| formula | symmetry | system | functional | remark | result | experimental value |
|---|---|---|---|---|---|---|
| rhodium nickel arsenide RhNiAs | P4/nmm, no. 129 | - | DFT (PBEsol) | - | a-axis lattice constant 3.563 Å; unit cell dimension c 6.124 Å | a = 3.565, c = 6.161 Å (diffraction) |
| HfZrN2 | P4/mmm | (110) surface, 9.0 Å film | DFT (PBE) | - | electronic density of states near the Fermi level (within about 0.2 eV) 0.422 states/eV per atom | - |
| tantalum titanium silicide TaTi3Si4 | Pmmm, no. 47 | zirconium dopant on a tantalum site (ZrTa), site fraction 1/4 | DFT (PBE) | - | a-axis lattice constant 3.635 Å; b 4.380 Å; unit cell dimension c 7.592 Å; average distance from the dopant site to its 12 nearest neighbors 2.853 Å; atomic volume change ΔΩ/Ω_0 0.846 % | - |
| NaLi5Cl4Br2 | C2/m | - | DFT-LDA | - | electron effective mass m* 0.37 m_e | - |
| Br2Cl2Zr | P2, no. 3 | - | PBE+D3(BJ) | - | mean shortest distance from Cl to any other atom 2.415 Å; mean shortest distance from Br to any other atom 2.562 Å | - |
| intermetallic Ni4CuAl5 | P4/m, no. 83 | neutral vacancy on the nickel sublattice (VNi), 30-atom simulation cell | DFT (r2SCAN) | - | electronic density of states near the Fermi level (within about 0.4 eV) 0.340 states/eV per atom | - |
| gallium aluminum antimonide GaAlSb2 | P-4m2, no. 115 | neutral antimony-on-aluminum antisite defect (SbAl), 32-atom simulation cell | WC | - | M_tot per cell 0.000 μ_B; highest spin magnetic moment among all atomic sites 0.000 μ_B | - |
| alpha-GeSe | - | - | DFT-LDA | - | atomic volume 21.6 Å^3/atom | volume 22.91 Å³/atom (diffraction) |
| scandium gallium aluminum nitride ScGa3Al2N6 | P3m1, no. 156 | neutral vacancy on the nitrogen sublattice (VN) (site 6 of 6), 36-atom supercell, referenced to the pure elements | SevenNet-l3i5 (machine-learned potential) | - | formation enthalpy 5.55 eV | - |
| CoPtNi | P3m1 | - | DFT (r2SCAN) | - | electronic density of states near the Fermi level (within about 0.4 eV) 0.977 states/eV per atom; spin polarization near the Fermi level -68.48 %; highest spin magnetic moment among all atomic sites 1.996 μ_B | - |
| intermetallic RuAl2 | - | (10-10)-oriented film, approximately 15 Å thick, {211} in cubic notation, with germanium replacing the outermost aluminum | DFT (PBEsol) | - | work function φ 4.61 eV | - |
| AsPTa2 | P-6m2, no. 187 | (11-20) surface plane, 8.3 Å slab | AM05 | - | work function φ 4.09 eV | - |
| antifluorite Na2Te | - | (110) surface plane, 15.5 Å slab | DFT (PBE) | - | E_vac − E_VBM 4.68 eV | - |
| In5GaPSb2As3 | Cm | - | DFT (PBE) | - | ρ_calc 5.245 g/cm3; nearest-neighbor distance averaged over all atoms 2.627 Å; a-axis lattice constant 14.62 Å; b 4.399 Å; unit cell dimension c 12.46 Å; ∠(a, c) of the conventional cell 115.4 deg | - |
| Cs2H4AsPO8 | Pm | - | MACE-MPA-0 (machine-learned potential) | - | atomic volume 16.0 Å^3/atom | - |
| TiMoS2Te2 | P3m1 | - | LAK | - | electronic density of states near the Fermi level (within about 0.4 eV) 0.320 states/eV per atom | - |
| hexagonal diamond (C) | - | (10-11) surface plane, d_slab = 12.5 Å, hydrogen termination | optB88-vdW | - | E_vac − E_VBM 3.34 eV | - |
| beryllium cadmium mercury selenide BeCdHgSe3 | P3m1, no. 156 | (11-20) surface plane, 6.1 Å slab | DFT (r2SCAN) | - | surface energy σ 0.23 J m-2 | - |
| corundum-type O3Ti2 | - | (0001) surface plane, 6.9 Å slab | WC | - | electronic density of states near the Fermi level (within about 0.2 eV) 1.191 states/eV per atom | - |
| AlInNSb | R3m, no. 160 | (11-20) surface plane, 5.8 Å slab | DFT-LDA | doubtful | electronic density of states near the Fermi level (within about 0.2 eV) 0.146 states/eV per atom | - |
| hafnium zirconium oxide HfZrO4 | P21/m, no. 11 | (010) surface plane, 7.1 Å slab | hybrid DFT (HSE06) | - | theoretical band gap 5.21 eV | - |
| zinc-blende InP | F-43m | (110) surface, 18.7 Å film | PET-OMAD-S (machine-learned potential) | - | surface energy σ 0.69 J m-2 | surface energy 0.86 J/m² ((110) face, fracture surface energy) |
| 1T-TiS2 | P-3m1 | Bi substituting for Ti, 1 in 9 | PBE+D3(BJ) | - | ΔE_sub 4.45 eV | - |
| A-type La2O3 | - | chlorine dopant on an oxygen site (ClO) (4-fold site), site fraction 1/18 | SevenNet-l3i5 (machine-learned potential) | - | ΔE_sub 3.55 eV | - |
| titanium germanide TiGe2 | Immm, no. 71 | - | DFT (PBEsol) | - | electronic density of states near the Fermi level (within about 0.2 eV) 0.548 states/eV per atom; average electron speed at the Fermi level 5.627 10⁵ m/s | - |
| WMoSe3Te | P3m1 | neutral Mo-on-W antisite (next to 6 Se), 36-atom cell | PBE+D3(BJ) | - | theoretical widest band gap in the vicinity of the Fermi level 0.628 eV; theoretical energy gap between occupied and unoccupied states 0.628 eV | - |
| tungsten molybdenum oxide WMoO6 | Pmc21, no. 26 | nanosheet, N = 2 layers | rev-vdW-DF2 | - | cleavage energy E_cl 0.32 J m-2 | - |
| InGaN2 | R3m | (11-20) surface, 6.8 Å film | MACE-MPA-0+D3(BJ) (machine-learned potential) | - | surface energy σ 1.53 J m-2 | - |
| CuFeOSe | P3m1, no. 156 | (11-20) surface plane, 5.2 Å slab | DFT (PBE) | not the ground state | electron affinity (EA) 5.05 eV | - |
| cadmium copper germanide CdCuGe | Ima2, no. 46 | - | PBEsol+D3(BJ) | - | electronic density of states near the Fermi level (within about 0.4 eV) 0.347 states/eV per atom | - |
| molybdenum carbide MoC | F-43m, no. 216 | - | DFT (PBE) | - | electronic density of states near the Fermi level (within about 0.2 eV) 0.610 states/eV per atom; average electron speed at the Fermi level 3.873 10⁵ m/s | - |
| CaMnSi | P4/nmm | - | DFT (r2SCAN) | - | net magnetization 0.80 μB per atom | - |